{"compound": "W3Ti5Si6Ge2", "space_group": "Pmm2", "method": "r2SCAN+rVV10", "average DOS within approximately ±0.4 eV of the Fermi level [states/eV per atom]": 0.429}
{"compound": "ordered AlAs0.5Sb0.5", "space_group": "P3m1", "method": "PET-MAD-S 1.6 (machine-learned potential)", "bulk elastic modulus [GPa]": 59}
{"compound": "GaB3N3As", "space_group": "Pmm2", "method": "PBE+D3(BJ)", "me* [m_e]": 0.48}
{"compound": "CuYOTe", "space_group": "Pmm2", "method": "SevenNet-0 (machine-learned potential)", "lowest optical phonon frequency at Γ (imaginary shown as negative) [cm^-1]": 36.89}
{"compound": "ordered Ge0.9Si0.1", "space_group": "I-4m2", "method": "PBE+D3(BJ)", "isotropic shear modulus μ (Hill approximation) [GPa]": 49.75, "Hill Young's modulus EH [GPa]": 118.1, "single-crystal elastic constant C11 [GPa]": 135.9, "single-crystal elastic constant C12 [GPa]": 13.10, "single-crystal elastic constant C13 [GPa]": 38.89, "single-crystal elastic constant C33 [GPa]": 111.7}
{"compound": "Hg2LiNaTe2", "space_group": "P-3m1", "method": "LDA", "remark": "doubtful: it includes the strain energy of another functional's geometry", "formation energy from the elements [eV atom⁻¹]": -0.31}
{"compound": "GeHfO3", "space_group": "Pm-3m", "method": "r2SCAN", "cell volume per atom [Å³/atom]": 13.4}
{"compound": "BiCuSeO", "space_group": "P4/nmm", "method": "PET-OMat-S (machine-learned potential)", "cell volume per atom [Å³/atom]": 17.7}
{"compound": "HfGeZr2O8", "space_group": "I-42m", "method": "PBE", "theoretical energy gap [eV]": 4.09}
{"compound": "Li4CaSe2I2", "space_group": "P4/mmm", "system": "on the lattice of Li4SrSe2I2", "method": "HSE06@PBE", "theoretical minimum direct band gap [eV]": 3.705}
{"compound": "KHAs2O6", "space_group": "P21/c", "system": "(100) biaxial strain, ε = +3.6%", "method": "PBE", "theoretical energy gap [eV]": 2.59}
{"compound": "IrWO5", "space_group": "Amm2", "method": "MACE-MPA-0 (machine-learned potential)", "cell volume per atom [Å³/atom]": 13.7}
{"compound": "VTaS5", "space_group": "Pm", "method": "PBEsol", "mass density [g/cm³]": 4.653, "average nearest-neighbour interatomic distance [Å]": 2.282, "lattice parameter along the a axis [Å]": 4.594, "b lattice parameter [Å]": 4.150, "c-axis lattice parameter [Å]": 7.344, "interaxial angle β in the conventional cell [°]": 91.53}
{"compound": "NaLiGa2Te4", "space_group": "P-421m", "method": "WC", "remark": "doubtful: it includes the strain energy of another functional's geometry", "formation energy from the elements [eV atom⁻¹]": -0.43}
{"compound": "Ni", "space_group": "Fm-3m", "method": "PBEsol", "cell volume per atom [Å³/atom]": 10.4, "expt.": "volume 10.94 Å³/atom (diffraction)"}
{"compound": "AlGa6As6Sb", "space_group": "Cm", "method": "PBEsol", "remark": "doubtful: the gap is so narrow that the bands may be inverted", "hole conductivity effective mass (directional harmonic mean) [m_e]": 0.064}